r²SCAN predicts that ThB12 (Fm-3m) has a density of states within about 0.4 eV of the Fermi level of 0.123 states/eV per atom.

PBE predicts that rhombohedral AlAuSSe (R3m) has a density of states within about 0.2 eV of the Fermi level of 0.214 states/eV per atom and a mean Fermi velocity of 4.407 10⁵ m/s.

PBE predicts that cubic AlMn3C (Pm-3m) has a density of states within about 0.2 eV of the Fermi level of 0.711 states/eV per atom, a spin polarisation near the Fermi level of -39.63 % and a largest spin moment on one atom of 1.208 μB. Experimentally, it has an ordered moment of 1.25 μB (perovskite type, for Mn).

PBE predicts that Fe7Co4Ni3 (P4/mmm) has a net moment of 1.98 μB per atom.

r²SCAN+D3(BJ) gives gamma-GaSe (R3m) (+1.2% biaxial strain in the (0001) plane) a lattice constant a of 3.799 Å, a lattice constant c of 23.89 Å, a density of 4.961 g/cm³, a mean distance to the nearest neighbour of 2.450 Å, a shortest distance from Ga to its first shell of neighbours of 2.431 Å and a longest distance from Ga to its first shell of neighbours of 2.470 Å. In the lab, unstrained GaSe (hexagonal) shows a density of 5.03 g/cm³ (300 K). In the lab, unstrained GaSe (γ (3R), R3m) shows a = 3.755, c = 23.91 Å.

r²SCAN predicts that trigonal SnPbSrBaO6 (P3m1) (remark: doubtful: it includes the strain energy of another functional's geometry) has an energy of formation of -1.93 eV per atom.

RPBE gives B1 RbI a hole mass (harmonic mean over directions) of 1.473 m_e.

LDA gives orthorhombic Sn2SSe (Amm2) an energy of formation of -0.54 eV per atom.

r²SCAN predicts that orthorhombic Ga2Sr4PN (Amm2) has a density of 3.885 g/cm³, a mean distance to the nearest neighbour of 2.777 Å, a lattice constant a of 5.266 Å, a lattice constant b of 4.039 Å, a lattice constant c of 21.50 Å and a mean distance from the Ga site to its 2 nearest neighbours of 2.919 Å.

LDA predicts that Ag2In2GeS6 (Cc) (+1.12% shear strain between [010] and [001]) has a mean electron mass of 0.16 electron masses.

PBEsol predicts that GaAl3O6 (Pm) (+2.4% biaxial strain in the (001) plane, other dimensions held) has an energy relative to the unstrained cell of 18.10 meV/atom and a mean in-plane stress, positive in tension of 12.52 GPa.

PBE predicts that β-FeB (Pnma) (-1.2% (001) biaxial strain) has a density of states within about 0.2 eV of the Fermi level of 0.802 states/eV per atom, a spin polarisation near the Fermi level of -73.43 %, a largest spin moment on one atom of 1.210 μB and a mean in-plane stress, positive in tension of -6.163 GPa. Experiment gives unstrained FeB (Pnma) an ordered moment of 1.1 μB (for Fe, 4 K, magnetisation).

PBE gives monoclinic NiPt2ZrGe4 (Pm) (+2% [010] uniaxial strain, lateral dimensions fixed) a density of states within about 0.2 eV of the Fermi level of 0.513 states/eV per atom, an energy relative to the unstrained cell of 3.168 meV/atom and a uniaxial stress, positive in tension of 2.857 GPa.

PBEsol gives rhombohedral In3B2P2As3 (R3m) a volume of 21.0 Å³ per atom.

HSE06@PBE gives orthorhombic CdMgF4 (Cmmm) (+1% biaxial (001) strain at constant perpendicular cell length) a calculated band gap of 6.24 eV.

HSE06@PBE gives cubic InNbSr2O6 (Fm-3m) a calculated smallest direct gap of 5.633 eV.

PET-OMat-S (machine-learned potential) predicts that rhombohedral VLiSe2 (R-3m) has a shear modulus (Hill average) of 16.75 GPa, a Young's modulus (Hill average) of 45.15 GPa, an elastic constant C11 of 74.27 GPa, an elastic constant C12 of 56.46 GPa, an elastic constant C13 of 28.92 GPa and an elastic constant C33 of 72.67 GPa.

optB88-vdW gives MgGeN2 (Ima2) a calculated band gap of 0.00 eV. In experiments on MgGeN2 (Pna21), the band gap is 4.28 eV (film, optical transmittance).

AM05 gives rhombohedral Al3In2P2As3 (R3m) a calculated smallest direct gap of 0.869 eV.

HSE03 gives InGa2B2P5 (I-4m2) (+1% biaxial strain in the (001) plane) a calculated smallest direct gap of 0.994 eV.

PET-MAD-S 1.6+D3(BJ) (machine-learned potential) gives rhombohedral Bi4S3Te3 (R3m) (uniaxially strained by -2% along [1-100]) an energy relative to the unstrained cell of 2.167 meV/atom and a uniaxial stress, positive in tension of -1.124 GPa.

revPBE gives SC16 GaAs (Pa-3) (under 4 GPa) a volume of 21.5 Å³ per atom. As measured, GaAs (F-43m) at ambient pressure has a volume of 22.59 Å³/atom (diffraction).

vdW-DF-cx gives orthorhombic TaBiO4 (Cmmm) a lowest optical phonon at the zone centre (negative if imaginary) of -103.3 cm⁻¹.

PBE+D4 gives cubic diamond (C) (-0.75% (111) biaxial strain) an energy relative to the unstrained cell of 2.544 meV/atom and a mean in-plane stress, positive in tension of -9.786 GPa.

PBEsol gives rhombohedral SnSiC2 (R3m) (+2.4% (0001) biaxial strain) a lowest optical phonon at the zone centre (negative if imaginary) of 168.2 cm⁻¹.

PBE gives Heusler Co2MnGe a volume of 11.8 Å³ per atom.

PBE predicts that Cd2ZnTe3 (Cm) (+0.5% uniaxial strain along [001]) has a lattice constant a of 23.78 Å, a lattice constant b of 4.567 Å, a lattice constant c of 7.976 Å, a density of 5.479 g/cm³, a mean distance to the nearest neighbour of 2.758 Å and a shortest distance from Zn to its first shell of neighbours of 2.692 Å.

PET-OMat-S (machine-learned potential) gives cubic TiSi (F-43m) (under 12 GPa) a volume of 20.9 Å³ per atom.

PET-OMat-S+D3(BJ) (machine-learned potential) gives CdTe (uniaxially strained by +2.4% along [001]) a volume of 34.8 Å³ per atom. Experiment gives unstrained CdTe (F-43m) a volume of 34.01 Å³/atom (diffraction).

PBE0 predicts that orthorhombic NbIr2BiS8 (Pmn21) (-2% (001) biaxial strain) has a calculated smallest direct gap of 1.617 eV.

PET-OMat-S (machine-learned potential) gives orthorhombic Pb2TiZr (Pmma) a volume of 23.0 Å³ per atom.

PW91 predicts that hexagonal MoNbN2 (P-6m2) (-1% (0001) biaxial strain) has a volume of 10.4 Å³ per atom.